Calculations on K2ThBr6 (P-31m, No. 162) with r2SCAN+rVV10+SOC yield a volume of 39.3 Å³/atom.

With rigid-ion Morse (force field), we obtain for Zn2SiO4 (I-42m) a lowest optical phonon at the zone centre (negative if imaginary) of 190.9 cm⁻¹.

Calculations on ordered In0.75Ga0.25P0.75As0.25 (Pm, No. 6) with r²SCAN yield a theoretical band gap of 0.86 eV.

Calculations on WCu5 (R32) with PBEsol+SOC yield a largest spin moment on one atom of 0.179 μB and a largest orbital moment on one atom, in size of 0.024 μB.

Calculations on ZnGa2ZrN4 (I-4, No. 82) with r2SCAN+D3(BJ) (remark: doubtful) yield a hole mass (harmonic mean over directions) of 1.064 m_e.

With HSE06, we obtain for TaNbSiC3 (P3m1, No. 156) (keeping the TaCrSiC3 lattice) a density of states within about 0.2 eV of the Fermi level of 0.326 states/eV per atom.

With MS2, we obtain for Li2TlAlSe4 (I-4) (-1% biaxial strain in the (001) plane) a volume of 24.8 Å³/atom.

With PBEsol, we obtain for Ba2SrInC (P4/mmm) a density of states within about 0.2 eV of the Fermi level of 1.573 states/eV per atom, a Drude plasma energy (mean over directions) of 4.100 eV, a Drude plasma energy (in the basal plane) of 4.389 eV, a Drude plasma energy (along c) of 3.450 eV, a resistivity times mean free path, ρλ (mean over directions) of 12.06 10⁻¹⁶ Ω m² and a resistivity times mean free path, ρλ (in the basal plane) of 11.67 10⁻¹⁶ Ω m².

With HSE06, we obtain for Cd3STe2 (Imm2) a theoretical smallest direct gap of 1.401 eV.

Calculations on ordered Ac2NOBr0.5Cl0.5 (Cm, No. 8) with HSE06 (remark: doubtful: it includes the strain energy of another functional's geometry) yield an energy of mixing from Ac2NOCl and Ac2NOBr in the P3m1 structure of 3.353 meV/atom.

With HSE06, we obtain for Ca2RhCuGa (Imm2, No. 44) (under an applied pressure of 1 GPa) a volume of 20.7 Å³/atom.

Calculations on InAl2N3 (P3m1, No. 156) (+2% [0001] uniaxial strain) with r²SCAN yield a volume of 12.2 Å³/atom.

Calculations on NdCuSi (P63/mmc) with HISS yield a density of states within about 0.2 eV of the Fermi level of 0.155 states/eV per atom, a spin polarisation near the Fermi level of 60.64 % and a largest spin moment on one atom of 3.025 μB.

Calculations on HfPd2Al (P63/mmc) with GAM yield a density of states within about 0.2 eV of the Fermi level of 0.588 states/eV per atom.

Calculations on ordered AlSiAs0.5P0.5 (Cm, No. 8) with PBEsol yield a bulk modulus of 82 GPa.

With r²SCAN, we obtain for HfTaGa (P4/nmm) an energy of formation of -0.40 eV/atom.

With r²SCAN, we obtain for SrAg2Zn (R-3m, No. 166) a density of states within about 0.2 eV of the Fermi level of 0.407 states/eV per atom, a mean Fermi velocity of 8.435 10⁵ m/s, a Drude plasma energy (mean over directions) of 6.089 eV, a Drude plasma energy (in the basal plane) of 6.964 eV, a Drude plasma energy (along c) of 3.775 eV and a resistivity times mean free path, ρλ (mean over directions) of 12.77 10⁻¹⁶ Ω m².

Calculations on MgLaSn2 (P4/mmm, No. 123) with rev-vdW-DF2 (remark: doubtful) yield a mean Fermi velocity of 6.110 10⁵ m/s.

With r²SCAN, we obtain for ZrRhCoAl (F-43m, No. 216) (remark: not the ground state) a density of states within about 0.2 eV of the Fermi level of 0.302 states/eV per atom, a mean Fermi velocity of 4.519 10⁵ m/s, a spin polarisation near the Fermi level of 99.74 % and a largest spin moment on one atom of 1.258 μB.

Calculations on ordered Ti1.5Hf0.5Cu (P4/mmm, No. 123) with HSE06 yield a density of states within about 0.2 eV of the Fermi level of 0.532 states/eV per atom, a spin polarisation near the Fermi level of 2.20 % and a largest spin moment on one atom of 1.106 μB.

Calculations on Li2MgZnSb2 (P-4m2) with r²SCAN yield an energy of formation of -0.56 eV/atom.

With AK13, we obtain for Be3Zn3S5Se (P3m1, No. 156) a mean electronic relative permittivity of 4.839, a long-wavelength refractive index (mean over directions) of 2.200 and a birefringence (extraordinary less ordinary index) of 0.030.

With MACE-MPA-0 (machine-learned potential), we obtain for ordered Cd0.75Zn0.25Te0.75S0.25 (Pmm2, No. 25) a shear modulus (Hill average) of 15.22 GPa, a Young's modulus (Hill average) of 40.28 GPa, a highest zone-centre vibration of the computed cell of 236.6 cm⁻¹, an energy of mixing from Cd3ZnS4 and Cd3ZnTe4 in the Pmm2 structure of 34.56 meV/atom, a Poisson's ratio (Hill average) of 0.323 and a longitudinal speed of sound in a polycrystal of 3.313 km/s.

Calculations on In2SMoO8 (Cmmm) with PBEsol yield a mean electron mass of 1.06 m_e.

With HSEsol+SOC, we obtain for TiWNi2Zn2 (P-3m1) a volume of 12.7 Å³/atom.

With DD-RSH-CAM, we obtain for Cs3AgMoWO8 (P3m1, No. 156) (keeping the Cs3NaMoWO8 lattice) a theoretical band gap of 7.95 eV.

Calculations on GaAl2PAs2 (Immm, No. 71) with PBEsol yield a bulk modulus of 92 GPa.

With PET-OMat-S+D3(BJ) (machine-learned potential), we obtain for CsBaIrH6 (F-43m) (remark: without LO-TO splitting) a top optical phonon of 1982 cm-1.

With PBEsol, we obtain for half-Heusler LiAlSn an energy of formation of -0.20 eV/atom.

With HSE03, we obtain for InGeSb (R-3m, No. 166) a volume of 31.2 Å³/atom.

With PBEsol, we obtain for CSi11 (Pmm2, No. 25) an energy of formation of 0.10 eV/atom.

With r2SCAN+SOC, we obtain for B19 MoIr (Pmma) (-1% uniaxial strain along [001]) a volume of 14.6 Å³/atom. When unstrained MoIr (Pmma) is measured, the volume is 14.64 Å³/atom (diffraction).